At the optB86b-vdW level, W in No. 229 shows a bulk modulus of 322 GPa. As measured, it has a bulk modulus of 311 GPa (bcc, single crystal, 300 K, adiabatic).

According to r2SCAN, antiperovskite Sc$_3$SnC has a bulk modulus of 109 GPa.

According to r2SCAN+D4, H2CdO2 in P-3m1 has a bulk modulus of 55 GPa. Measurements on it find a bulk modulus of 37.6 GPa (powder, 300 K, X-ray diffraction in a diamond anvil cell).

At the PBE level, Pb$_2$CGe in No. 160 shows a bulk modulus of 47 GPa.